Computed values

Pt4AuCu [P4/mmm], (110) surface, 5.9 Å film
functional: HSE
theoretical band gap: 0.00 eV

CsCu5Se3 [Pmma], (100) surface, 9.9 Å film
functional: HSE
theoretical band gap: 1.12 eV
experiment: bulk CsCu5Se3 (Pmma): band gap 1.4 eV (optical absorption)

orthorhombic Hf2TaWSi2 [Pmn2_1]
functional: BLYP
theoretical band gap: 0.00 eV

orthorhombic La3ScO6(010) slab [Amm2], 4.7 Å film
functional: r²SCAN
remark: doubtful: the cell's symmetry or starting geometry may have kept it from a lower structure
theoretical band gap: 1.51 eV

tetragonal RbCl2 [I4/mmm]
functional: LDA
theoretical band gap: 2.88 eV

tetragonal CrCo4(001) slab [I4/m], 6.9 Å film
functional: PBEsol+DMFT
theoretical band gap: 0.00 eV

Ba2InO3Br [P4/nmm], (100) surface, 10.6 Å film
functional: GGA-PBEsol
theoretical band gap: 1.61 eV

monoclinic SnSi8C(010) slab [Cm], 7.4 Å film
functional: LDA
theoretical band gap: 0.00 eV